{"compound": "xenotime yttrium orthophosphate", "method": "hybrid DFT (HSE06)", "calculated band gap [eV]": 7.84, "experiment": "optical gap = 8.55 eV (powder, 7 K, exciton peak in VUV luminescence excitation spectrum)"}
{"compound": "VAgCs2S4", "space_group": "Fddd", "method": "DD-RSH-CAM with spin-orbit coupling", "calculated band gap [eV]": 3.53}
{"compound": "zincblende zinc(II) selenide", "method": "evGW0", "calculated band gap [eV]": 2.93, "experiment": "band gap = 2.7 eV (bulk)"}
{"compound": "Ag3InP2O8", "space_group": "C2/m", "method": "hybrid DFT (HSE06)", "calculated band gap [eV]": 2.98}
{"compound": "Zn4Pt2U", "space_group": "P4_2/mnm", "method": "DFT (r2SCAN)", "calculated band gap [eV]": 0.00}
{"compound": "Nd7Ni5In6Ge3", "space_group": "P-6", "method": "DFT (r2SCAN)", "remark": "4f levels left out", "calculated band gap [eV]": 0.00}
{"compound": "Bi3LaO4Br4", "space_group": "C2/m", "method": "r2SCAN+rVV10", "calculated band gap [eV]": 3.32}
{"compound": "Sb2TeSe2", "space_group": "R3m", "method": "G0W0 with spin-orbit coupling", "calculated band gap [eV]": 0.28}
{"compound": "Li3Sb", "space_group": "Fm-3m", "method": "HSE06 with spin-orbit coupling", "calculated band gap [eV]": 0.98, "experiment": "band gap = 1.25 eV (β)"}
{"compound": "Li3CuO3", "space_group": "P42/mnm", "method": "an optimally tuned hybrid with spin-orbit coupling", "calculated band gap [eV]": 3.55, "experiment": "Li3CuO3 (phase not stated): band gap = 0.88 eV (298 K, n-type)"}
{"compound": "tin(IV) sulfide", "space_group": "P4_2/nmc", "method": "HSE06+D3", "calculated band gap [eV]": 2.09, "experiment": "SnS2 (CdI2 type, berndtite, P-3m1): band gap = 2.2 eV"}
{"compound": "TiBaN2", "space_group": "Cmce", "method": "hybrid DFT (HSE06)", "calculated band gap [eV]": 2.26}
{"compound": "In2HgTe", "space_group": "R-3m", "method": "hybrid DFT (HSE06)", "calculated band gap [eV]": 0.00}
{"compound": "Al15C8SbS8", "space_group": "P1", "system": "no spin", "method": "r2SCANh", "calculated band gap [eV]": 0.51}
{"compound": "ZnNi3La2", "space_group": "Fmmm", "method": "revTPSS", "calculated band gap [eV]": 0.00}
{"compound": "ScSbSe3", "space_group": "P2_1/m", "method": "hybrid DFT (HSE06)", "calculated band gap [eV]": 1.12}
{"compound": "Ni5Ir4", "space_group": "I4/mmm", "method": "DFT (r2SCAN)", "calculated band gap [eV]": 0.00}
{"compound": "GaNa3S3", "space_group": "P2_1/c", "method": "hybrid DFT (HSE06)", "calculated band gap [eV]": 3.93}
{"compound": "ordered Sn0.25Ge0.75O2", "space_group": "Immm", "method": "hybrid DFT (HSE06)", "calculated band gap [eV]": 3.28}
{"compound": "NiCaO3", "space_group": "P6_3/mmc", "method": "r2SCAN+U", "calculated band gap [eV]": 1.61}
{"compound": "UFe2Al10", "space_group": "Cmcm", "method": "DFT (r2SCAN)", "calculated band gap [eV]": 0.00}
{"compound": "InNdBaO4", "space_group": "P2_1/c", "method": "DD-r2SCANH", "remark": "4f levels left out", "calculated band gap [eV]": 5.21}
{"compound": "Ag16LuB15Se32", "space_group": "I-4", "method": "r2SCANh", "calculated band gap [eV]": 2.49}
{"compound": "Hg5O4Cl2", "space_group": "Ibam", "method": "DFT (r2SCAN)", "calculated band gap [eV]": 0.59}